{"compound": "MoNiAl2", "space_group": "Fm-3m", "system": "+2% biaxial strain in the (001) plane", "method": "r2SCAN", "remark": "without LO-TO splitting", "top optical phonon [cm-1]": 328}
{"compound": "indium vanadate", "space_group": "I41/amd, No. 141", "method": "HSE06", "energy of formation [eV/atom]": -2.05}
{"compound": "TaNi2In", "space_group": "Fm-3m, No. 225", "method": "PBEsol", "volume [Å³/atom]": 14.2}
{"compound": "Pt2MgGa", "space_group": "P4/mmm", "method": "PBEsol", "energy of formation [eV/atom]": -0.73}
{"compound": "MoTlOCl4", "space_group": "C2, No. 5", "system": "(100) in-plane biaxial strain of -0.75%", "method": "HSE06", "calculated band gap [eV]": 1.70}
{"compound": "Ba3Sc2Cu2O5S2", "space_group": "I4/mmm, No. 139", "system": "-2.25% [001] uniaxial strain, lateral dimensions fixed", "method": "evGW@r²SCAN", "calculated smallest direct gap [eV]": 3.171, "expt.": "unstrained Ba3Sc2Cu2O5S2 (I4/mmm): band gap = 3.27 eV (powder, diffuse reflectance)"}
{"compound": "Fe2NiGa", "space_group": "F-43m", "method": "PET-OMat-S (machine-learned potential)", "volume [Å³/atom]": 11.9, "expt.": "Fe2NiGa (Fm-3m): volume = 12.07 Å³/atom (diffraction)"}
{"compound": "GeSi5C6", "space_group": "C222, No. 21", "method": "LDA", "volume [Å³/atom]": 10.4}
{"compound": "Ca2GeAl", "space_group": "Cmcm, No. 63", "method": "MS-B86bl", "volume [Å³/atom]": 24.7}
{"compound": "SrPb5S6", "space_group": "C2/m", "method": "HSE06", "energy of formation [eV/atom]": -0.86}
{"compound": "Sn2GeSi", "space_group": "P3m1, No. 156", "method": "PET-MAD-S 1.6 (machine-learned potential)", "bulk modulus [GPa]": 53}
{"compound": "BiSb3P4S4", "space_group": "P1, No. 1", "method": "rVV10", "calculated band gap [eV]": 0.71}
{"compound": "GaAlB2Sb4", "space_group": "Pmm2, No. 25", "system": "(001) in-plane biaxial strain of +2%", "method": "HSE06", "volume [Å³/atom]": 23.8}
{"compound": "Sc2In2GaN5", "space_group": "R-3m, No. 166", "method": "HSE06", "calculated smallest direct gap [eV]": 2.855}
{"compound": "Ga2Al2As3Sb", "space_group": "Cmm2, No. 35", "method": "PBEsol", "lowest optical phonon at the zone centre (negative if imaginary) [cm⁻¹]": 63.10}
{"compound": "MgCd3S4", "space_group": "P-43m", "system": "-2.4% biaxial strain in the (001) plane", "method": "r2SCAN", "lowest optical phonon at the zone centre (negative if imaginary) [cm⁻¹]": 52.03}